Calculated properties

## ordered Hf0.5Zr0.5N (Pmma, #51)
PBE results
formation energy from the elements: -1.72 eV/atom

## dinickel germanide (Ni2Ge) (P63/mmc, #194), (10-10) surface plane, 10.3 Å film
PBEsol results
surface energy γ: 1.86 J/m^2

## BeTe (F-43m), (110) surface, 17.8 Å film
PBEsol results
mean distance to the closest neighbouring atom: 2.406 Å
vertical distance between the film's topmost and bottommost nuclei: 16.20 Å
shortest interatomic distance: 2.364 Å

## Cd3SSeTe(100) surface (Imm2, #44), 8.9 Å film
revTPSS results
electron affinity: 4.16 eV

## CuPt-ordered InP0.5As0.5, neutral Li in an interstitial position, 28-atom cell, from the pure elements
LDA results
remark: doubtful: it includes the strain energy of another functional's geometry
E_form: -0.73 eV

## delta′-dititanium nitride (I41/amd, #141)
SevenNet-l3i5 (machine-learned potential) results
V/N: 12.8 Å^3/atom
measured: volume = 12.58 Å³/atom (diffraction)

## In3PAs2(100) surface (Imm2, #44), 8.5 Å film
HSE06 results
calculated E_gap: 1.72 eV
measured: bulk In3PAs2 (alloy, F-43m): band gap = 0.7 eV (0 K, transmission edge and photoluminescence)

## B1 aluminum arsenide
r2SCAN results
unit-cell parameter a: 5.256 Å
mass per unit volume: 4.661 g/cm3
mean distance to the closest neighbouring atom: 2.628 Å
average distance between As and its 6 nearest neighbours: 2.628 Å
measured: AlAs (cubic, F-43m): density = 3.76 g/cm³ (300 K)

## CdH2O2 (P-3m1), Ca substituting for Cd, 1 in 9
rSCAN results
remark: doubtful: it includes the strain energy of another functional's geometry
energy of substitution: -4.36 eV

## Al3Se2S, sheet
PBE results
electron affinity: 3.90 eV

## potassium tantalate (KTaO3) (Pm-3m, #221)
PBEsol results
unit-cell parameter a: 3.990 Å
mass per unit volume: 7.006 g/cm3
mean distance to the closest neighbouring atom: 2.160 Å
average distance between Ta and its 6 nearest neighbours: 1.995 Å
measured: a = 3.989 Å (perovskite, cubic, 298 K), density = 7.013 g/cm³ (perovskite type, X-ray cell volume)

## ordered In0.5Al0.5As0.5Sb0.5(11-20) surface (R3m, #160), 4.3 Å film
PBEsol results
electron affinity: 3.71 eV

## 2H-WSSe (P63mc), sheet, 3 layers
PET-OMAD-S+D3(BJ) (machine-learned potential) results
cleavage energy: 0.99 J/m^2

## GaHg (P213, #198)
PET-MAD-S 1.6 (machine-learned potential) results
V/N: 22.2 Å^3/atom

## HfPtSe4 (P-3m1, #164)
LDA results
DOS near EF (about ±0.4 eV): 0.153 states/eV per atom

## Fe2PtNi (Pmmm, #47)
PET-OMat-S (machine-learned potential) results
bulk elastic modulus: 177 GPa

## rock-salt ZrN (Fm-3m), (110) surface, 11.4 Å film
PET-OMat-S (machine-learned potential) results
surface energy γ: 2.27 J/m^2

## MnSbS3 (R-3, #148), neutral S-site vacancy, 30-atom cell
PBEsol results
calculated energy gap between occupied and unoccupied states: 0.157 eV

## CoNiAl2(010) surface (Pmc21, #26), 9.8 Å film
revPBE results
calculated E_gap: 0.00 eV

## PdTaNbS6 (Cm, #8), neutral Nb self-interstitial, 27-atom cell
rev-vdW-DF2 results
DOS near EF (about ±0.4 eV): 0.309 states/eV per atom

## Co3Fe2NiP4 (Pmm2)
r2SCAN results
DOS near EF (about ±0.4 eV): 0.396 states/eV per atom
spin polarization near EF: -46.13 %
largest local magnetic moment (spin contribution): 1.387 Bohr magnetons

## LuLaTe6 (Amm2, #38), free-standing 2D crystal, 2 layers
PBE+D3 results
calculated E_gap: 0.00 eV

## CrPSe4 (C2/m, #12), free-standing 2D crystal, 1 layer
rev-vdW-DF2 results
formation energy from the elements: -0.16 eV/atom

## YScInN3(110) surface (I4mm, #107), 9.4 Å film
HSE06 results
calculated smallest direct gap: 1.801 eV

## EuGe2-type calcium disilicide(11-20) surface (P-3m1, #164), 5.8 Å film
PBE results
DOS near EF (about ±0.2 eV): 0.494 states/eV per atom

## alpha-pentatantalum trisilicide (I4/mcm, #140)
WC results
DOS near EF (about ±0.4 eV): 0.357 states/eV per atom

## zinc-blende ZnS (F-43m)
HSE06@PBE results
calculated smallest direct gap: 3.412 eV
measured: band gap = 3.7 eV (sphalerite, 0 K)

## rubidium hexafluorostannate (Rb2SnF6) (P-3m1, #164), (10-10) surface plane, 10.7 Å film
HSE06@PBE results
electron affinity: 1.66 eV

## ZrTi4N5 (R-3m), neutral Zr vacancy, 40-atom cell
PBEsol results
DOS near EF (about ±0.4 eV): 0.370 states/eV per atom

## YSc4N5(110) surface (I4/mmm, #139), 6.9 Å film
PBEsol results
DOS near EF (about ±0.2 eV): 0.017 states/eV per atom

## matlockite-type BaFI (P4/nmm), Te substituting for I, 1 in 8
PBEsol results
net spin magnetisation per cell: 1 Bohr magnetons
largest local magnetic moment (spin contribution): 0.331 Bohr magnetons

## Ge2Si(100) surface (C2/m, #12), 11.9 Å film, hydrogen-capped
r2SCAN results
electron affinity: 3.28 eV